Calculated properties

- WGe2 (tungsten digermanide) in I4/mmm, neutral vacant Ge site (VGe), 27-atom cell: PBEsol mean outward NN displacement Δr around the defect -0.035 Å, displacement d_max of the most displaced host atom 0.335 Å
- Cs4RbF5 in C2/m: PBE enthalpy of formation -2.7 eV/atom
- BiSbSe2Te in R3m, 2D sheet, 1 layer: HSE06@PBE calculated direct band gap 1.576 eV; vs lab value: bulk BiSbSe2Te (alloy, R-3m): band gap 0.26 eV (5 K, onset of infrared transmittance)
- zinc-blende gallium nitride, (110) slab, 6.4 Å film: r2SCAN electron affinity χ 4.2 eV; vs lab value: GaN (P63mc): electron affinity 4.1 eV (n-type)
- epsilon-GaTe in P-6m2, sheet, 3 layers: PBE+D3(BJ) nearest-neighbor distance averaged over all atoms 2.564 Å, vertical distance between the top and bottom atoms 21.61 Å, mean interlayer d-spacing 8.297 Å
- Ge2P3Si in Cm: SevenNet-l3i5+D3(BJ) (machine-learned potential) bulk modulus B 27 GPa
- C2O6Ti in C222: PBEsol highest Γ-point phonon frequency of the simulation cell 1228 cm-1, orientationally averaged effective hole mass (harmonic average) 1.967 m0
- As3BiNi4 in Imm2, (100) slab, 5.5 Å film: LDA vacuum work function 4.7 eV
- NbTiS4 in P-6m2, neutral S vacancy (next to 3 Ti), 24-atom cell: GFN1-xTB (tight binding) (remark: doubtful: it relaxed to a cell whose proportions differ from the given one's by over 8%) density of states within about 0.4 eV of the Fermi energy 1.021 states/eV per atom
- B2CS, 2D sheet: LDA (remark: doubtful) E_vac − E_VBM 5.1 eV
- AlMg in R-3m, (10-10) slab, 6.1 Å film: MEAM (force field) surface energy σ 0.7 J m⁻²
- MoNbSSe3 in P3m1: rev-vdW-DF2 density of states within about 0.4 eV of the Fermi energy 0.428 states/eV per atom
- AlGaPSb in R3m, Ge at the Al position (GeAl), 1 in 7: PET-OMat-S (machine-learned potential) ΔE_sub 0.6 eV
- ReTi in Cmmm, (010) slab, 18.2 Å film: PBE nearest-neighbor distance averaged over all atoms 2.652 Å, height difference between the highest and lowest nuclei in the film 16.14 Å, minimum interatomic distance 2.625 Å
- Cu2MgO4Ti in C2/m, (010) slab, 6.1 Å film: PBE surface energy σ 0.7 J m⁻²
- GeTi in P6_3/mmc, (0001) slab, 7.6 Å film: PBE calculated direct band gap 0.437 eV
- CaCoMnP2 in I-4m2: PBE density of states within about 0.4 eV of the Fermi energy 0.519 states/eV per atom
- Al2CoRu in Fm-3m, neutral vacant Ru site (VRu), 32-atom cell: WC (remark: doubtful) density of states within about 0.4 eV of the Fermi energy 0.548 states/eV per atom
- chalcopyrite silver indium selenide, Ge at the In position (GeIn), 25% Ge: PBEsol length of lattice vector a 6.044 Å, cell parameter along the c axis 11.83 Å, average distance from the dopant site to its 4 nearest neighbors 2.539 Å, lattice volume change on a per-atom basis -1.057 %
- CaF2 (calcium fluoride), (111) slab, about 9 Å thick: LDA electron affinity χ 1.5 eV
- ThCr2Si2-type As2BaRh2, (101) slab, 7.7 Å film: r2SCAN surface energy σ 0.8 J m⁻²
- trigonal tellurium, (0001) slab, 21.9 Å film: HSE06 calculated electronic band gap 0.0 eV; vs lab value: bulk Te (P3221): band gap 0.33 eV
- β-silicon nitride, neutral vacant Si site (VSi), 28-atom cell: LDA (remark: doubtful: the moment doesn't fit the electron count, so bands are partly filled on this k-mesh) calculated widest DOS gap near the Fermi level EF 3.473 eV, calculated ε(lowest unoccupied) − ε(highest occupied) 0.000 eV; vs lab value: undoped Si3N4 (amorphous): band gap 5.0 eV (298 K)
- CeZr3O8 in Pm-3m: r2SCAN (remark: doubtful: it includes the strain energy of another functional's geometry) enthalpy of formation -3.7 eV/atom
- AsBe2P3Pb2 in R3m: PBEsol (remark: doubtful: the cell and its end members may not have kept one structure) E_mix (ref. BePbAs2 and BePbP2, both R3m) 11.49 meV per atom
- CCl2N2Sr2 in C2/m, S at the N position (SN), 25% S: PBE total spin moment per cell 1 μ_B, largest local spin magnetic moment μ_spin 0.390 μ_B
- MoO6W in Pmc2_1, 2D sheet, 2 layers: PBE (remark: doubtful) electron affinity χ 8.3 eV
- C2Cs2Pt in P-3m1, Au at the Pt position (AuPt), 1 in 6: r2SCAN length of lattice vector a 5.720 Å, cell parameter along the c axis 5.224 Å, average distance from the dopant site to its 2 nearest neighbors 1.987 Å, lattice volume change on a per-atom basis 0.985 %
- MoS2Se2Ta in R3m, Sb at the Se position (SbSe) (next to 3 Mo), 1 in 8: rev-vdW-DF2 ΔE_sub 1.8 eV
- 2H-molybdenum disulfide in P6_3/mmc, neutral vacant Mo site (VMo), 24-atom cell: TPSS largest local spin magnetic moment μ_spin 0.201 μ_B
- CdZn3S4 in Amm2, (010) surface, 14.0 Å film: PBEsol vacuum work function 4.9 eV
- MoSSe, Cl at the Se position (ClSe) in a sheet, 12.5% Cl: HSE06 calculated ε(lowest unoccupied) − ε(highest occupied) 0.908 eV, total spin moment per cell 1 μ_B, largest local spin magnetic moment μ_spin 0.785 μ_B